Computed values

Q: What does DFT-r2SCAN give for ordered Ge0.5Sn0.25Si0.25O2 (Pmmm) (uniaxial ε_[001] = +2%, ε⊥ = 0)?
A: The hole eff. mass (directional harmonic avg.) is 1.572 mₑ, the energy difference ΔE with respect to the unstrained lattice is 5.225 meV atom⁻¹ and the uniaxial normal stress (compression negative) is 9.245 GPa.

Q: What does DFT-HSE06 give for Sc2TeS (P4/mmm)?
A: The enthalpy of formation is -1.4 eV/atom.

Task: estimate the DFT (LDA) result for ordered AgGaS0.5Te1.5 (P1) (ordered, space group P1, 58% unlike pairs) (remark: doubtful: it includes the strain energy of another functional's geometry).
Answer: enthalpy of formation -0.2 eV/atom

Q: What does r2SCAN50 give for KBi2NbO6 (C2/m)?
A: The calculated min. direct gap is 7.171 eV.

Q: What does r2SCAN+D3(BJ) give for H8TiP2F6 (P-3m1) (remark: doubtful)?
A: The electron effective mass is 6.55 mₑ.

Task: estimate the MS-PBEl result for V6SnPb (Pm-3).
Answer: cell volume per atom 15 A^3/atom

Task: estimate the DFT-HSE06 result for Sr3Hf2S7 (I4/mmm).
Answer: calculated VBM–CBM gap 1.3 eV

Task: estimate the EAM (force field) result for Mg2FeCu3 (R-3m) (remark: not the ground state).
Answer: GH 40.80 GPa, Young's modulus (Voigt–Reuss–Hill average) 109.0 GPa, C11 169.7 GPa, C12 83.69 GPa, C13 79.05 GPa and C33 170.6 GPa

Task: estimate the r2SCAN+D3(BJ) result for ErSeBr (Pmmn) (remark: not the ground state; doubtful).
Answer: hole eff. mass (directional harmonic avg.) 0.592 mₑ

Task: estimate the DFT-HSE06 result for TiPtSn (P63/mmc).
Answer: calculated VBM–CBM gap 0.0 eV

Task: estimate the DFT-HSE06 result for CoAg2Cu2 (I4/mmm) ((001) plane strained biaxially by +2%).
Answer: near-Fermi-level density of states (DOS, window half-width ≈ 0.2 eV) 0.243 states/eV per atom, spin polarization ratio near the Fermi energy -9.14 % and largest local magnetic moment (spin contribution) 1.901 Bohr magnetons

Q: What does HSE06+D3(BJ) give for C2H6S2 (P212121)?
A: The calculated min. direct gap is 5.374 eV and the hole eff. mass (directional harmonic avg.) is 3.441 mₑ.

Q: What does WC give for CsPbI3 (Cmcm) ((001) plane strained biaxially by +1.6%)?
A: The calculated min. direct gap is 2.223 eV.

Task: estimate the DFT-PBEsol result for CsTcBr6 (R-3m).
Answer: near-Fermi-level density of states (DOS, window half-width ≈ 0.2 eV) 1.071 states/eV per atom

Task: estimate the vdW-DF2 result for C26H16 (P-1) (at 2 GPa).
Answer: cell volume per atom 9 A^3/atom
When C26H16 (P-1) at ambient pressure is measured, the volume is 9.28 Å³/atom (123 K, diffraction).

Task: estimate the GAM result for CsMg3ZnPAs2 (Pmm2).
Answer: hole eff. mass (directional harmonic avg.) 0.419 mₑ and median optical transition energy E_med 3.818 eV

Task: estimate the DFT-r2SCAN result for OsS2Br12 (C2/m).
Answer: hole eff. mass (directional harmonic avg.) 2.545 mₑ and largest local magnetic moment (spin contribution) 1.302 Bohr magnetons

Task: estimate the SCAN result for Mg3PN3 (P63/mmc).
Answer: cell volume per atom 13 A^3/atom

Q: What does DFT-HSE06 give for α-YSF (P4/nmm)?
A: The calculated VBM–CBM gap is 2.2 eV.

Task: estimate the DFT-PBEsol result for FeAl5 (P-62m) (spin-polarized, FM).
Answer: a 4.713 angstrom, c lattice constant 4.420 angstrom, volumetric mass density 3.725 g/cm3 and mean NN distance 2.638 angstrom

Q: What does DFT-r2SCAN give for CsRbCdFeH6 (P3m1) (on the lattice of CsRbMgFeH6)?
A: The GH is 13.79 GPa, the Young's modulus (Voigt–Reuss–Hill average) is 35.79 GPa, the C11 is 37.82 GPa, the C12 is 16.41 GPa and the C13 is 4.65 GPa.

Task: estimate the GAM result for FeAu (P4/mmm) (remark: doubtful).
Answer: average electron speed at the Fermi level 3.677 10⁵ m/s

Task: estimate the DFT-PBEsol result for Ag2O (P42/mnm).
Answer: volumetric mass density 8.429 g/cm3, mean NN distance 2.163 angstrom, a 5.545 angstrom, c lattice constant 2.969 angstrom and mean bond length between the Ag site and its 3 nearest neighbours 2.255 angstrom
When Ag2O (Pn-3m) is measured, the density is 7143 kg/m³ (290 K).

Q: What does EAM (force field) give for Pd3Co7 (C2/m)?
A: The frequency of the lowest Γ-point optical mode (negative values denote imaginary frequencies) is 81.54 cm-1.

Task: estimate the HISS result for Fe5CoRh2 (I4/mmm) ((001) plane strained biaxially by -1.5%).
Answer: cell volume per atom 13 A^3/atom

Task: estimate the SevenNet-0 (machine-learned potential) result for MnFe3Ni3 (R3m).
Answer: cell volume per atom 11 A^3/atom

Q: What does mBEEF give for Sr2LuInTe4 (P2/m)?
A: The electron effective mass is 0.44 mₑ.

Q: What does PET-OMAD-S (machine-learned potential) give for β-NaFeO2-type MgSiN2 (at 2 GPa)?
A: The cell volume per atom is 11 A^3/atom.

Task: estimate the DFT-PBEsol result for Hf4InC2Sb (P-6m2).
Answer: R(589 nm) 49.95 %, index of refraction n for 589 nm light 2.871, k (589 nm) 2.821, index of refraction n for 193 nm light 1.757 and k (193 nm) 2.320

Q: What does MACE-MPA-0 (machine-learned potential) give for BaIr2Tl5 (Immm)?
A: The incompressibility is 47 GPa.

Q: What does DFT-HSE06 give for CSe2 (Pa-3)?
A: The calculated min. direct gap is 3.298 eV.

Q: What does PET-OMat-S (machine-learned potential) give for Hf2MnAu9 (P4/mmm) (remark: without LO-TO splitting)?
A: The maximum zone-center phonon frequency (no LO-TO splitting) is 137 cm-1.